DFT results

r2SCANh run on S₁₆SrZn₁₅ (P2₁) finished: magnetic moment per atom = 0.00 μB per atom
DFT (r2SCAN) run on Hf₂₉InN₄₀ (C2/m) finished: bulk modulus B0 = 203 GPa
DFT (r2SCAN) run on BW₂ (I4/m) finished: calculated Eg = 0.00 eV; vs experiment: BW2 (I4/mcm): band gap 0 eV (a metal, no gap)
DFT (r2SCAN) run on BIr₃Sc (Pm3̄m) finished: ΔHf = -0.70 eV atom⁻¹
evGW0 from r2SCAN run on CdCl₈Cs₆ (Fm3̄m) finished: minimum direct band gap (evGW0) = 7.35 eV
hybrid DFT (HSE06) run on Lu₂S₃ (Ia3̄) finished: calculated minimum direct energy gap = 3.22 eV, calculated band gap including spin-orbit coupling = 3.18 eV; vs experiment: Lu2S3 (corundum, R-3c): band gap 3.18 eV
r2SCAN+U run on La₁₇Cu₆CmO₃₆ (C2/m) finished: bulk modulus B0 = 128 GPa
r2SCAN+rVV10 run on (110) Ge₂OSe₆Sr₂Zn surface (P4̄2₁m) finished: specific surface energy = 0.59 J/m²